Computed values

## ScNi6C2Te2 [Pm, monoclinic], under biaxial strain of +1.2% in the (100) plane
PBEsol results
mean atomic volume: 14.5 Å^3/atom

## TaSn4S9Se [P3m1, trigonal]
PBE+D3(BJ) results
mean atomic volume: 22.0 Å^3/atom

## PtS2 (platinum sulfide) [P-3m1, trigonal]
vdW-DF-cx results
mean atomic volume: 17.5 Å^3/atom
experiment: volume 18.26 Å³/atom (diffraction)

## GeO2 [C2/c, monoclinic]
SevenNet-0 (machine-learned potential) results
mean atomic volume: 16.7 Å^3/atom
experiment: GeO2 (P42/mnm): volume 9.20 Å³/atom (diffraction)